DFT (PBEsol) run on trigonal LaSbIn2O6 in P-3m1, No. 164, at a pressure of 1.5 GPa finished: volume = 14.9 Å³/atom
PET-OMat-S (machine-learned potential) run on rock-salt AgF finished: volume = 15.8 Å³/atom; vs expt.: volume 14.89 Å³/atom (diffraction)
DFT (PBE) run on CuInO2 in P4mm finished: lattice constant a = 4.000 Å, c-axis length = 3.324 Å, crystallographic density Dx = 6.568 g/cm3, average nearest-neighbour interatomic distance = 2.074 Å, minimum nearest-neighbour distance for Cu = 2.014 Å
PET-OMAD-S (machine-learned potential) run on Al finished: volume = 16.2 Å³/atom; vs expt.: volume 16.60 Å³/atom (diffraction)
DFT (PBE) run on orthorhombic Mn3Fe9Co4 in Pmmm, No. 47 finished: volume = 11.4 Å³/atom
r2SCAN meta-GGA run on trigonal Li2SnF6 in P-31m, No. 162 finished: Hill-averaged shear modulus GH = 42.24 GPa, VRH-averaged elastic modulus E = 104.5 GPa, c11 = 110.6 GPa, c12 = 32.71 GPa, c13 = 46.42 GPa
HSE06 hybrid DFT run on GeSe, nanosheet finished: calculated band-gap energy = 1.28 eV
PET-MAD-S 1.6 (machine-learned potential) run on orthorhombic Ag2ClBr in Imma, No. 74, +3.6% (001) biaxial strain finished: energy relative to the unstrained structure = 6.209 meV atom⁻¹, mean in-plane stress σ∥ (positive = tensile) = 1.325 GPa